Relaxed structures from a DFT study of Sc on Sb's site in Sb2S3 (Pnma)

They can include metastable forms and reference structures, such as a clean host or a free molecule. Learned potentials proposed many of the starting structures, and made any amorphous part.

A periodic cell (36 S, 23 Sb and 1 Sc atoms, charge -2), relaxed in r2SCAN+rVV10 with forces of up to 0.10 eV/Å left:
60
Lattice="0 0 -11.2231 0 -11.4668 0 -11.522 0 0" pbc="T T T"
Sb -3.755 -10.274 -11.184
Sc -0.076 -10.134 -11.217
Sb -9.729 -7.005 -10.557
Sb -1.989 -6.741 -10.541
Sb -5.841 -6.966 -10.423
S -1.818 -1.37 -10.297
S -9.619 -1.456 -10.224
S -5.802 -1.519 -10.189
S -9.743 -9.294 -9.567
S -1.861 -9.228 -9.581
S -5.802 -9.22 -9.428
Sb -0.009 -2.609 -8.979
Sb -3.775 -2.575 -8.912
Sb -7.698 -2.583 -8.772
S -7.768 -6.35 -8.71
S -3.861 -6.313 -8.698
S -0.033 -6.27 -8.726
S -7.708 -0.454 -7.499
S -3.752 -0.476 -7.519
S -0.028 -0.53 -7.494
Sb -7.709 -8.336 -7.17
Sb -3.844 -8.35 -7.211
Sb -0.031 -8.275 -7.188
S -5.689 -3.345 -6.869
S -9.639 -3.392 -6.752
S -1.889 -3.453 -6.615
S -5.763 -7.266 -5.951
S -9.629 -7.212 -5.907
S -1.937 -7.21 -5.922
Sb -1.894 -1.166 -5.684
Sb -9.598 -1.133 -5.73
Sb -5.706 -1.131 -5.744
Sb -7.645 -4.572 -4.839
Sb -11.499 -4.471 -4.8
Sb -3.856 -4.508 -4.73
S -7.745 -10.071 -4.536
S -3.876 -10.065 -4.535
S -0.062 -10.048 -4.536
S -7.627 -2.185 -4.193
S -3.896 -2.174 -3.983
S -11.482 -2.188 -3.929
Sb -5.823 -8.987 -3.277
Sb -1.971 -8.943 -3.26
Sb -9.678 -8.972 -3.23
S -1.939 -5.151 -3.126
S -9.442 -5.055 -3.118
S -5.839 -5.08 -3.103
S -5.797 -10.987 -1.756
S -9.722 -10.968 -1.678
S -1.889 -10.928 -1.69
Sb -9.2 -2.963 -1.405
Sb -1.889 -3.2 -1.312
Sb -6.16 -2.92 -1.306
S -0.03 -7.943 -1.11
S -7.711 -8.097 -0.992
S -3.885 -8.035 -1.012
S -0.013 -4.349 -0.245
S -7.702 -4.48 -0.097
S -3.588 -4.435 -0.071
Sb -7.739 -10.394 -0.047

A periodic cell (36 S, 23 Sb and 1 Sc atoms, charge +2), relaxed in HSE06:
60
Lattice="0 0 -11.2231 0 -11.4668 0 -11.522 0 0" pbc="T T T"
Sb -3.702 -10.206 -11.001
Sc -11.404 -10.764 -10.778
Sb -5.801 -6.999 -10.614
Sb -1.962 -6.967 -10.419
Sb -9.687 -7.05 -10.269
S -9.738 -1.342 -10.263
S -1.668 -1.253 -10.312
S -5.779 -1.455 -10.142
S -9.724 -9.333 -9.418
S -1.867 -9.256 -9.429
S -5.685 -9.143 -9.392
Sb -0.001 -2.484 -8.977
S -7.854 -6.357 -8.778
Sb -7.643 -2.449 -8.819
Sb -3.925 -2.445 -8.766
S -3.726 -6.264 -8.745
S -0.015 -6.318 -8.62
Sb -3.988 -8.307 -7.372
S -11.509 -0.54 -7.383
S -7.762 -0.443 -7.387
S -3.763 -0.416 -7.406
Sb -11.43 -8.325 -7.143
Sb -7.729 -8.316 -7.121
S -5.724 -3.24 -6.961
S -9.588 -3.402 -6.605
S -1.909 -3.404 -6.624
S -5.809 -7.149 -6.08
S -9.591 -7.223 -5.854
S -1.898 -7.215 -5.936
Sb -5.774 -1.107 -5.67
Sb -1.908 -1.156 -5.64
Sb -9.606 -1.146 -5.644
Sb -11.493 -4.447 -5.019
Sb -7.695 -4.559 -4.782
Sb -3.795 -4.544 -4.791
S -3.884 -10.063 -4.584
S -7.753 -9.974 -4.508
S -0.086 -10.027 -4.517
S -7.578 -2.252 -3.989
S -3.915 -2.243 -3.989
S -11.518 -2.276 -3.917
Sb -2.022 -8.603 -3.83
Sb -5.804 -9.002 -3.268
S -9.531 -5.158 -3.187
S -1.955 -5.141 -3.188
Sb -9.741 -9.028 -3.129
S -5.74 -5.188 -3.094
S -5.737 -10.97 -1.767
S -9.597 -11.033 -1.648
Sb -9.57 -3.186 -1.601
Sb -1.897 -3.177 -1.584
Sb -5.732 -3.219 -1.538
S -1.524 -10.402 -1.433
S -0.394 -8.706 -1.108
S -7.632 -8.098 -0.934
S -3.86 -8.009 -0.871
S -11.497 -4.319 -0.446
S -7.68 -4.274 -0.322
S -3.771 -4.268 -0.314
Sb -7.634 -10.436 -0.161

A periodic cell (36 S, 23 Sb and 1 Sc atoms), relaxed in HSE06:
60
Lattice="0 0 -11.2231 0 -11.4668 0 -11.522 0 0" pbc="T T T"
Sb -9.621 -6.958 -10.544
Sb -1.885 -6.963 -10.532
Sb -5.751 -6.947 -10.436
S -9.669 -1.401 -10.159
S -1.913 -1.424 -10.155
S -5.786 -1.454 -10.143
S -9.702 -9.233 -9.595
S -1.81 -9.239 -9.593
S -5.763 -9.18 -9.465
Sb -7.716 -2.487 -8.886
Sb -3.858 -2.502 -8.878
Sb -0.021 -2.521 -8.908
S -11.517 -6.292 -8.774
S -7.705 -6.299 -8.755
S -3.808 -6.315 -8.746
S -7.709 -0.521 -7.361
S -3.842 -0.529 -7.361
S -0.014 -0.555 -7.349
Sb -7.673 -8.253 -7.207
Sb -3.825 -8.268 -7.191
Sb -11.506 -8.225 -7.178
S -9.602 -3.422 -6.592
S -5.769 -3.405 -6.647
S -1.926 -3.424 -6.596
S -5.745 -7.218 -5.957
S -9.589 -7.173 -5.93
S -1.901 -7.179 -5.93
Sb -9.621 -1.177 -5.62
Sb -5.777 -1.179 -5.633
Sb -1.933 -1.18 -5.621
Sb -11.513 -4.533 -4.859
Sb -7.683 -4.533 -4.857
Sb -3.824 -4.535 -4.853
S -7.702 -10.038 -4.533
S -3.84 -10.049 -4.531
S -0.015 -10.037 -4.533
S -7.669 -2.292 -3.892
S -3.864 -2.291 -3.896
S -0.005 -2.292 -3.883
Sb -5.774 -9.002 -3.272
Sb -9.627 -8.997 -3.24
Sb -1.924 -9 -3.241
S -9.587 -5.158 -3.131
S -5.755 -5.187 -3.127
S -1.923 -5.157 -3.132
S -5.762 -10.961 -1.736
S -9.686 -10.931 -1.655
S -1.842 -10.931 -1.647
Sb -9.581 -3.18 -1.592
Sb -5.747 -3.226 -1.582
Sb -1.913 -3.181 -1.586
S -11.517 -7.879 -1.111
S -7.677 -8.07 -0.998
S -3.846 -8.072 -0.994
S -7.681 -4.275 -0.327
S -3.81 -4.279 -0.327
S -11.505 -4.233 -0.336
Sb -7.718 -10.309 -0.017
Sb -3.809 -10.313 -0.018
Sc -11.519 -10.044 -0.047

A periodic cell (36 S, 23 Sb and 1 Sc atoms, charge -1, net moment 1 μB), relaxed in HSE06:
60
Lattice="0 0 -11.2231 0 -11.4668 0 -11.522 0 0" pbc="T T T"
Sc -11.443 -10.232 -11.221
Sb -1.776 -7.016 -10.615
Sb -9.581 -6.938 -10.592
S -10.329 -0.979 -10.583
Sb -5.682 -6.928 -10.425
S -5.78 -1.461 -10.099
S -2.129 -1.443 -10.112
S -1.768 -9.275 -9.617
S -9.634 -9.194 -9.612
S -5.726 -9.175 -9.482
Sb -0.078 -2.354 -9.059
Sb -3.94 -2.59 -8.858
Sb -7.663 -2.547 -8.897
S -11.479 -6.299 -8.816
S -7.647 -6.279 -8.776
S -3.755 -6.328 -8.767
S -7.684 -0.6 -7.313
S -3.885 -0.611 -7.294
S -0.029 -0.524 -7.305
Sb -3.786 -8.261 -7.215
Sb -11.471 -8.223 -7.213
Sb -7.628 -8.24 -7.248
S -9.605 -3.475 -6.522
S -5.774 -3.467 -6.483
S -1.928 -3.458 -6.54
S -5.699 -7.213 -5.971
S -1.859 -7.167 -5.961
S -9.554 -7.147 -5.984
Sb -9.617 -1.202 -5.626
Sb -1.945 -1.21 -5.598
Sb -5.78 -1.212 -5.544
Sb -3.886 -4.556 -4.803
Sb -7.748 -4.547 -4.805
Sb -0.036 -4.546 -4.825
S -7.655 -9.986 -4.579
S -11.48 -9.993 -4.542
S -3.789 -10.035 -4.535
S -7.704 -2.319 -3.805
S -3.848 -2.319 -3.808
S -0.021 -2.314 -3.826
Sb -5.723 -8.986 -3.293
Sb -9.56 -8.902 -3.302
Sb -1.871 -9.003 -3.223
S -9.628 -5.176 -3.067
S -5.769 -5.205 -3.055
S -1.935 -5.189 -3.064
S -5.735 -10.956 -1.771
S -9.6 -10.853 -1.778
S -1.813 -10.957 -1.666
Sb -9.646 -3.151 -1.598
Sb -5.768 -3.224 -1.555
Sb -1.94 -3.205 -1.569
S -11.453 -7.95 -1.083
S -3.803 -8.079 -1.026
S -7.63 -8.049 -1.024
S -3.841 -4.288 -0.277
S -7.719 -4.22 -0.295
S -0.002 -4.238 -0.284
Sb -7.719 -10.297 -0.073
Sb -3.782 -10.315 -0.043

A periodic cell (36 S, 23 Sb and 1 Sc atoms, charge -2), relaxed in HSE06:
60
Lattice="0 0 -11.2231 0 -11.4668 0 -11.522 0 0" pbc="T T T"
S -10.39 -0.905 -10.83
Sb -1.843 -7.012 -10.664
Sb -9.622 -6.93 -10.616
Sb -5.717 -6.968 -10.495
S -2.26 -1.42 -10.272
S -5.987 -1.518 -10.076
S -1.809 -9.282 -9.672
S -9.681 -9.2 -9.671
S -5.769 -9.179 -9.489
Sb -4.003 -2.551 -9.015
Sb -10.946 -2.399 -9.024
S -11.507 -6.305 -8.854
S -7.706 -6.303 -8.824
S -3.773 -6.342 -8.817
Sb -7.913 -2.77 -8.618
Sb -7.649 -8.255 -7.283
Sb -3.813 -8.264 -7.259
S -7.736 -0.67 -7.302
S -11.34 -0.586 -7.289
S -3.853 -0.621 -7.325
Sb -11.49 -8.215 -7.234
S -1.893 -3.53 -6.495
S -9.515 -3.484 -6.358
S -5.734 -3.512 -6.416
S -5.723 -7.196 -6.035
S -1.88 -7.152 -5.999
S -9.577 -7.133 -6.03
Sb -1.887 -1.271 -5.646
Sb -5.68 -1.247 -5.563
Sb -9.554 -1.173 -5.515
Sb -7.648 -4.567 -4.704
Sb -0.11 -4.578 -4.686
Sb -3.807 -4.548 -4.691
S -3.815 -10.01 -4.575
S -11.508 -9.938 -4.57
S -7.683 -9.942 -4.634
S -3.803 -2.253 -3.808
S -0.01 -2.303 -3.793
S -7.606 -2.349 -3.686
Sb -9.579 -8.827 -3.364
Sb -5.745 -8.991 -3.309
Sb -1.912 -8.945 -3.259
S -9.605 -5.216 -3.017
S -1.929 -5.122 -2.955
S -5.685 -5.179 -2.939
S -9.627 -10.793 -1.869
S -5.774 -10.976 -1.825
S -1.864 -10.93 -1.729
Sb -9.623 -3.162 -1.628
Sb -5.775 -3.159 -1.446
Sb -1.917 -3.025 -1.278
S -11.501 -7.928 -1.156
S -3.838 -8.086 -1.052
S -7.643 -8.046 -1.055
S -7.726 -4.206 -0.259
S -3.809 -4.301 -0.219
S -11.465 -4.229 -0.238
Sb -3.782 -10.381 -0.066
Sb -7.783 -10.322 -0.132
Sc -11.497 -10.199 -0.065

A periodic cell (36 S, 23 Sb and 1 Sc atoms, charge +2), relaxed in DD-RSH-CAM:
60
Lattice="0 0 -11.2231 0 -11.4668 0 -11.522 0 0" pbc="T T T"
Sb -3.738 -10.212 -11.01
Sc -11.408 -10.761 -10.757
Sb -5.786 -6.984 -10.592
Sb -1.942 -6.982 -10.427
Sb -9.669 -7.046 -10.281
S -9.744 -1.349 -10.265
S -1.692 -1.275 -10.308
S -5.775 -1.452 -10.159
S -9.705 -9.333 -9.421
S -1.868 -9.263 -9.42
S -5.693 -9.152 -9.402
Sb -0.006 -2.501 -8.964
S -7.842 -6.361 -8.769
Sb -7.638 -2.453 -8.822
Sb -3.904 -2.437 -8.791
S -3.735 -6.277 -8.75
S -0.003 -6.312 -8.621
S -11.515 -0.539 -7.394
S -7.752 -0.436 -7.399
S -3.777 -0.412 -7.415
Sb -3.975 -8.316 -7.348
Sb -11.424 -8.326 -7.152
Sb -7.719 -8.318 -7.088
S -5.729 -3.251 -6.948
S -9.586 -3.392 -6.619
S -1.917 -3.395 -6.64
S -5.796 -7.148 -6.057
S -1.906 -7.216 -5.947
S -9.59 -7.219 -5.849
Sb -5.774 -1.102 -5.684
Sb -1.915 -1.152 -5.643
Sb -9.601 -1.142 -5.643
Sb -11.493 -4.46 -5.004
Sb -7.695 -4.547 -4.813
Sb -3.799 -4.53 -4.816
S -3.891 -10.066 -4.58
S -7.753 -9.974 -4.491
S -0.08 -10.03 -4.519
S -7.593 -2.247 -3.991
S -3.909 -2.239 -3.99
S -11.519 -2.271 -3.926
Sb -2.022 -8.619 -3.816
Sb -5.804 -8.995 -3.25
S -9.544 -5.157 -3.203
S -1.947 -5.142 -3.202
Sb -9.738 -9.027 -3.112
S -5.741 -5.179 -3.118
S -5.732 -10.968 -1.749
S -9.608 -11.035 -1.629
Sb -9.571 -3.188 -1.605
Sb -5.734 -3.213 -1.55
Sb -1.897 -3.183 -1.587
S -1.521 -10.399 -1.425
S -0.396 -8.7 -1.096
S -7.642 -8.094 -0.934
S -3.858 -8.003 -0.865
S -11.497 -4.328 -0.448
S -7.679 -4.277 -0.332
S -3.776 -4.273 -0.322
Sb -7.642 -10.422 -0.135

A periodic cell (36 S, 23 Sb and 1 Sc atoms), relaxed in DD-RSH-CAM with forces of up to 0.11 eV/Å left:
60
Lattice="0 0 -11.2231 0 -11.4668 0 -11.522 0 0" pbc="T T T"
Sb -9.626 -6.953 -10.549
Sb -1.881 -6.96 -10.535
Sb -5.752 -6.942 -10.441
S -9.669 -1.399 -10.165
S -1.915 -1.423 -10.16
S -5.788 -1.453 -10.149
S -9.703 -9.233 -9.592
S -1.809 -9.239 -9.591
S -5.763 -9.178 -9.462
Sb -7.714 -2.486 -8.888
Sb -3.862 -2.501 -8.88
Sb -0.022 -2.52 -8.912
S -11.517 -6.289 -8.77
S -7.712 -6.302 -8.757
S -3.803 -6.319 -8.748
S -0.014 -0.551 -7.356
S -7.711 -0.516 -7.364
S -3.839 -0.523 -7.366
Sb -7.673 -8.252 -7.2
Sb -3.823 -8.268 -7.184
Sb -11.507 -8.224 -7.173
S -9.603 -3.419 -6.594
S -5.769 -3.405 -6.645
S -1.924 -3.42 -6.597
S -5.743 -7.218 -5.951
S -9.59 -7.175 -5.924
S -1.901 -7.181 -5.922
Sb -9.624 -1.168 -5.62
Sb -5.777 -1.171 -5.638
Sb -1.931 -1.17 -5.621
Sb -11.512 -4.54 -4.86
Sb -7.684 -4.544 -4.862
Sb -3.823 -4.546 -4.858
S -7.703 -10.037 -4.539
S -3.84 -10.047 -4.542
S -0.017 -10.035 -4.541
S -7.668 -2.296 -3.894
S -3.865 -2.295 -3.897
S -0.005 -2.292 -3.883
Sb -5.773 -9.005 -3.278
Sb -9.63 -8.998 -3.247
Sb -1.926 -9.002 -3.247
S -9.587 -5.16 -3.127
S -5.755 -5.185 -3.123
S -1.922 -5.158 -3.128
S -5.762 -10.961 -1.737
S -9.692 -10.926 -1.65
S -1.835 -10.928 -1.639
Sb -9.583 -3.18 -1.589
Sb -5.745 -3.226 -1.573
Sb -1.908 -3.18 -1.582
S -11.518 -7.889 -1.12
S -7.678 -8.074 -1.001
S -3.846 -8.074 -0.996
S -7.683 -4.273 -0.32
S -3.804 -4.278 -0.321
S -11.504 -4.232 -0.327
Sb -7.717 -10.316 -0.01
Sb -3.811 -10.318 -0.013
Sc -11.518 -10.049 -0.039

A periodic cell (36 S, 23 Sb and 1 Sc atoms, charge -1, net moment 1 μB), relaxed in DD-RSH-CAM:
60
Lattice="0 0 -11.2231 0 -11.4668 0 -11.522 0 0" pbc="T T T"
Sb -1.777 -7.013 -10.615
Sb -9.581 -6.935 -10.593
S -10.327 -0.979 -10.586
Sb -5.682 -6.926 -10.428
S -5.788 -1.461 -10.1
S -2.126 -1.442 -10.116
S -1.765 -9.278 -9.619
S -9.636 -9.196 -9.615
S -5.725 -9.176 -9.481
Sb -0.073 -2.36 -9.06
Sb -7.666 -2.557 -8.889
Sb -3.941 -2.593 -8.863
S -11.479 -6.295 -8.814
S -7.648 -6.276 -8.776
S -3.753 -6.327 -8.765
S -7.688 -0.598 -7.316
S -3.885 -0.609 -7.297
S -0.028 -0.525 -7.306
Sb -3.785 -8.264 -7.211
Sb -11.47 -8.225 -7.212
Sb -7.627 -8.241 -7.246
S -9.605 -3.478 -6.52
S -5.778 -3.468 -6.491
S -1.929 -3.46 -6.541
S -5.697 -7.21 -5.966
S -1.857 -7.165 -5.957
S -9.553 -7.145 -5.98
Sb -9.617 -1.201 -5.622
Sb -1.946 -1.209 -5.598
Sb -5.781 -1.21 -5.545
Sb -3.886 -4.558 -4.804
Sb -7.747 -4.55 -4.805
Sb -0.036 -4.548 -4.825
S -7.656 -9.987 -4.584
S -11.48 -9.995 -4.547
S -3.788 -10.039 -4.538
S -7.703 -2.317 -3.803
S -3.85 -2.316 -3.808
S -0.021 -2.312 -3.825
Sb -5.723 -8.985 -3.295
Sb -9.561 -8.9 -3.303
Sb -1.87 -9.001 -3.223
S -9.628 -5.178 -3.065
S -5.769 -5.206 -3.052
S -1.936 -5.188 -3.062
S -5.733 -10.96 -1.773
S -9.602 -10.856 -1.778
S -1.811 -10.961 -1.665
Sb -5.767 -3.219 -1.552
Sb -1.94 -3.2 -1.568
Sb -9.647 -3.147 -1.599
S -11.454 -7.945 -1.088
S -3.803 -8.078 -1.027
S -7.628 -8.047 -1.026
S -3.841 -4.289 -0.272
S -7.72 -4.218 -0.29
S -0.001 -4.237 -0.279
Sb -7.717 -10.298 -0.071
Sb -3.781 -10.318 -0.041
Sc -11.443 -10.229 -0.003

A periodic cell (36 S, 23 Sb and 1 Sc atoms, charge -2), relaxed in DD-RSH-CAM:
60
Lattice="0 0 -11.2231 0 -11.4668 0 -11.522 0 0" pbc="T T T"
S -10.395 -0.907 -10.828
Sb -1.844 -7.009 -10.664
Sb -9.622 -6.928 -10.618
Sb -5.717 -6.966 -10.496
S -2.256 -1.415 -10.273
S -5.985 -1.518 -10.077
S -1.806 -9.286 -9.674
S -9.683 -9.203 -9.674
S -5.77 -9.181 -9.486
Sb -3.999 -2.555 -9.015
Sb -10.964 -2.407 -9.025
S -11.507 -6.302 -8.853
S -7.708 -6.3 -8.823
S -3.772 -6.34 -8.816
Sb -7.91 -2.774 -8.622
Sb -7.647 -8.256 -7.281
Sb -3.812 -8.266 -7.255
S -7.736 -0.67 -7.306
S -11.344 -0.585 -7.29
S -3.852 -0.619 -7.325
Sb -11.489 -8.217 -7.232
S -1.894 -3.531 -6.493
S -9.515 -3.488 -6.36
S -5.735 -3.513 -6.419
S -5.722 -7.192 -6.031
S -9.575 -7.131 -6.025
S -1.879 -7.149 -5.995
Sb -1.888 -1.269 -5.642
Sb -5.682 -1.245 -5.561
Sb -9.554 -1.173 -5.515
Sb -7.647 -4.57 -4.704
Sb -3.807 -4.55 -4.694
Sb -0.106 -4.58 -4.689
S -3.815 -10.013 -4.579
S -11.509 -9.94 -4.575
S -7.685 -9.944 -4.638
S -3.805 -2.252 -3.806
S -0.007 -2.3 -3.793
S -7.607 -2.347 -3.685
Sb -9.581 -8.827 -3.364
Sb -5.745 -8.99 -3.311
Sb -1.912 -8.942 -3.259
S -9.605 -5.216 -3.015
S -1.928 -5.122 -2.954
S -5.685 -5.18 -2.937
S -9.629 -10.797 -1.868
S -5.775 -10.981 -1.828
S -1.86 -10.933 -1.728
Sb -9.623 -3.158 -1.627
Sb -5.773 -3.154 -1.445
Sb -1.917 -3.021 -1.28
S -11.502 -7.923 -1.162
S -3.839 -8.083 -1.056
S -7.642 -8.045 -1.057
S -7.726 -4.206 -0.256
S -3.808 -4.302 -0.215
S -11.461 -4.229 -0.231
Sb -3.782 -10.383 -0.065
Sb -7.783 -10.324 -0.13
Sc -11.497 -10.195 -0.071

A periodic cell (36 S and 24 Sb atoms), relaxed in HSE06:
60
Lattice="0 0 -11.2231 0 -11.4668 0 -11.522 0 0" pbc="T T T"
Sb -0.066 -10.238 -11.214
Sb -9.589 -6.894 -10.5
Sb -5.753 -6.909 -10.484
Sb -1.907 -6.905 -10.489
S -9.62 -1.431 -10.178
S -5.782 -1.432 -10.173
S -1.945 -1.431 -10.176
S -9.612 -9.139 -9.52
S -5.767 -9.128 -9.471
S -1.91 -9.145 -9.511
Sb -7.704 -2.509 -8.933
Sb -3.861 -2.511 -8.932
Sb -0.021 -2.507 -8.927
S -11.514 -6.257 -8.753
S -3.823 -6.256 -8.754
S -7.697 -6.247 -8.75
S -7.699 -0.548 -7.376
S -3.853 -0.55 -7.373
S -0.01 -0.539 -7.386
Sb -11.506 -8.222 -7.194
Sb -7.668 -8.231 -7.24
Sb -3.823 -8.236 -7.226
S -9.61 -3.43 -6.619
S -5.768 -3.439 -6.619
S -1.918 -3.428 -6.627
S -5.745 -7.183 -5.978
S -9.591 -7.175 -5.943
S -1.9 -7.166 -5.947
Sb -9.61 -1.182 -5.661
Sb -1.941 -1.188 -5.659
Sb -5.775 -1.206 -5.63
Sb -7.676 -4.547 -4.887
Sb -3.844 -4.548 -4.887
Sb -0.001 -4.535 -4.887
S -7.705 -10.02 -4.561
S -3.859 -10.016 -4.571
S -0.025 -10.017 -4.547
S -7.688 -2.304 -3.908
S -3.847 -2.301 -3.914
S -0.007 -2.307 -3.889
Sb -5.782 -8.952 -3.323
Sb -9.619 -8.948 -3.306
Sb -1.946 -8.944 -3.307
S -9.592 -5.177 -3.147
S -5.753 -5.184 -3.148
S -1.926 -5.183 -3.147
S -9.611 -10.913 -1.753
S -5.772 -10.919 -1.772
S -1.952 -10.909 -1.759
Sb -9.597 -3.204 -1.624
Sb -5.749 -3.218 -1.601
Sb -1.902 -3.209 -1.628
S -7.684 -8.02 -1.006
S -3.863 -8.02 -1.001
S -0.01 -8.021 -1.015
S -11.51 -4.27 -0.358
S -7.671 -4.272 -0.35
S -3.823 -4.27 -0.346
Sb -3.892 -10.274 -0.063
Sb -7.754 -10.261 -0.038
